DFT results

tetragonal Y₃Co₂Zn in P4/mmm; PBEsol; lowest optical phonon at the zone centre (negative if imaginary): 62.96 cm⁻¹
orthorhombic Li₂MgBr₃Cl in Amm2; BLYP; electron effective mass: 0.36 m_e
Ta2Nb2V2AsP5 in Cm; LDA; density of states within about 0.4 eV of the Fermi level: 0.342 states/eV per atom
trirutile ZnTa₂O₆; r2SCAN+D3(BJ); hole mass (harmonic mean over directions): 1.896 m_e
rhombohedral RaSrBiAsO₆ in R3; PBEsol; formation energy: -2.0 eV/atom
Sn2PtS3Se3 in Cm; r2SCAN+rVV10; shortest distance from Pt to its first shell of neighbours: 2.411 Å; longest distance from Pt to its first shell of neighbours: 2.524 Å
monoclinic Al₃BNP₃ in Cm; LDA (remark: doubtful: the gap is so narrow that the bands may be crossed or inverted); calculated band gap: 0.1 eV
monoclinic Sn₇Ge₆Pb₂Si in Pm; SevenNet-l3i5 (machine-learned potential); volume: 31 Å³/atom
orthorhombic Pb₂CdS₃ in Immm; DD-RSH-CAM; calculated smallest direct gap: 1.767 eV
trigonal TiTaHfRu₃ in P3m1, in the TiTaNbRu₃ lattice; PBEsol; density of states within about 0.2 eV of the Fermi level: 0.604 states/eV per atom; Drude plasma energy (mean over directions): 4.447 eV; Drude plasma energy (in the basal plane): 4.305 eV; Drude plasma energy (along c): 4.719 eV; resistivity times mean free path, ρλ (mean over directions): 12.78 10⁻¹⁶ Ω m²; resistivity times mean free path, ρλ (in the basal plane): 13.33 10⁻¹⁶ Ω m²
trigonal B₃GaP₄ in P3m1; PBEsol; formation energy: -0.2 eV/atom
FeB-type TiSi; r²SCAN; density of states within about 0.2 eV of the Fermi level: 0.277 states/eV per atom
tetragonal SiGe in P-4m2, uniaxial [100] strain of +3%; GFN1-xTB (tight binding); volume: 23 Å³/atom
rhombohedral GaN in R3m, at 5 GPa; r²SCAN; lowest optical phonon at the zone centre (negative if imaginary): 89.89 cm⁻¹; mean electronic relative permittivity: 5.371; long-wavelength refractive index (mean over directions): 2.317; birefringence (extraordinary less ordinary index): 0.015 [measured: GaN (P63mc) at ambient pressure: electronic permittivity 5.5, refractive index 2.32 (at 1550 nm)]
BiSbTe2I2 in Pm; vdW-DF3-opt2; formation energy: -0.5 eV/atom
monoclinic TaPt₂S₃TeSe₂ in Cm; HSE06+D3(BJ); density of states within about 0.4 eV of the Fermi level: 0.273 states/eV per atom; energy of mixing from TaPt2S3Se3 and TaPt2S3Te3 in the Cm structure: -32.01 meV/atom
rhombohedral Ca₄N₂ClI in R-3m; r²SCAN; formation energy: -1.6 eV/atom
orthorhombic TaAlRu₃ in Cmcm; r²SCAN; density: 11.76 g/cm³; mean distance to the nearest neighbour: 2.608 Å; lattice constant a: 4.305 Å; lattice constant b: 15.60 Å; lattice constant c: 4.301 Å; mean distance from the Al site to its 14 nearest neighbours: 2.823 Å
rhombohedral Mo₂AuC in R-3m, in the Nb₂AuC lattice; r2SCAN+SOC; density of states within about 0.2 eV of the Fermi level: 0.670 states/eV per atom; mean Fermi velocity: 3.863 10⁵ m/s
trigonal B₃P₂Sb in P3m1, biaxial ε∥ = -1%, (0001) plane; PBEsol; lowest optical phonon at the zone centre (negative if imaginary): 121.8 cm⁻¹; mean lattice thermal conductivity at 300 K: 161.5 W/(m K); lattice thermal conductivity across the c axis at 300 K: 200.2 W/(m K); lattice thermal conductivity along the c axis at 300 K: 83.95 W/(m K); mean lattice thermal conductivity at 300 K with a single isotope of each element: 186.3 W/(m K)
tetragonal MgY₂Cu in P4/mmm; MACE-MPA-0 (machine-learned potential) (remark: without LO-TO splitting); highest zone-center phonon: 210 cm-1
Cs2FeF5 in P4/mmm; HISS; bulk modulus: 24 GPa
theta-Al₂O₃, at 1.5 GPa; PBEsol (remark: without LO-TO splitting); highest zone-center phonon: 826 cm-1 [measured: Al2O3 (corundum, R-3c) at ambient pressure: highest zone-centre phonon 751 cm⁻¹ (ceramic, Raman backscattering)]
rhombohedral HfCoNiSi₃ in R3m, biaxial ε∥ = -1%, (0001) plane; PBEsol; lowest optical phonon at the zone centre (negative if imaginary): 118.2 cm⁻¹
orthorhombic CuC₂N₃ in Cmcm; vdW-DF3-opt1 (remark: doubtful: it relaxed to a cell whose proportions differ from the given one's by over 8%; without LO-TO splitting); highest zone-center phonon: 2384 cm-1 [measured: highest zone-centre phonon 2294 cm⁻¹ (powder, Raman and infrared spectroscopy)]
trigonal SnSi₅C₆ in P3m1; r2SCAN+D3(BJ); volume: 11 Å³/atom
monoclinic PbZnTe₂ in Cm; HSE06; calculated band gap: 0.9 eV
monoclinic NaLiAu₂Pb₂Te₄ in P2; PET-MAD-S 1.6 (machine-learned potential); volume: 31 Å³/atom
trigonal InGa₂Al₃P₆ in P3m1; r2SCAN+D3(BJ)-ATM; mean electronic relative permittivity: 8.293; long-wavelength refractive index (mean over directions): 2.880
Na2SnCl4F2 in C2/m; r²SCAN; static dielectric constant: 6
monoclinic CsNa₂Sc₃Se₆ in Cm; PBEsol; shear modulus (Hill average): 20.43 GPa; Young's modulus (Hill average): 52.85 GPa; Poisson's ratio (Hill average): 0.293; longitudinal speed of sound in a polycrystal: 4.020 km/s; transverse speed of sound in a polycrystal: 2.174 km/s
monoclinic La₂LuY₃Bi₆ in C2/m; PBEsol; longitudinal speed of sound in a polycrystal: 3.372 km/s; transverse speed of sound in a polycrystal: 1.890 km/s; elastic Debye temperature: 197.8 K